First-principles data

## Co2B (space group I4/mcm), -0.8% biaxial strain in the (001) plane
MACE-MPA-0 (machine-learned potential) results
atomic volume: 8.5 Å3/atom
expt.: unstrained Co2B (I4/mcm): volume 8.85 Å³/atom (diffraction)

## CoNiCuSn₂ (space group P3m1)
DFT-PBEsol results
atomic volume: 15.4 Å3/atom